Computed values

Mn4Co4CN [P4/mmm] | MACE-MPA-0 (machine-learned potential) | formation energy: 0.0 eV per atom
RuCuAl4 [Cmmm], -0.5% (100) biaxial strain | optB88-vdW | volume per atom: 14 Å3/atom
spinel MgNi2O4 | MACE-MPA-0 (machine-learned potential) (remark: without LO-TO splitting) | highest phonon wavenumber at q = 0 (without LO–TO splitting): 558 cm⁻¹
lanthanum hexaboride [Pm-3m] | PBEsol | volume per atom: 10 Å3/atom [experiment: volume 10.26 Å³/atom (diffraction)]